bismuth copper sulfide BiCu$_3$S$_3$ [#148], -0.8% biaxial strain parallel to (0001) by GGA-PBE → volume per atom 19 Å^3/atom [observed: unstrained BiCu3S3 (P212121): volume 19.26 Å³/atom (diffraction)]
GaBP2 [P3m1] by HSE03 → calculated E$_g$ 0.9 eV
tantalum arsenide Ta$_2$As$_3$ [#62] by PET-OMAD-S (machine-learned potential) → ΔH$_f$ -0.4 eV/atom
antiperovskite Ni$_3$ZnN, with the lattice vectors of Ni$_3$ZnC by GGA-PBE → magnetic moment per atom 0.0 μB/atom